DFT results

Measurements on BaBiO3 (C2/m) find a volume of 16.35 Å³/atom (diffraction). TM gives barium bismuth oxide [Pm-3m, no. 221] a cell volume per atom of 16.8 Å³ per atom.

In the lab, unstrained CCl3F3Si (C2/m) shows a volume of 21.24 Å³/atom (diffraction). HSE06+D3 predicts that CCl3F3Si [C2/m, no. 12] (+0.8% [100] uniaxial strain) has a cell volume per atom of 22.1 Å³ per atom.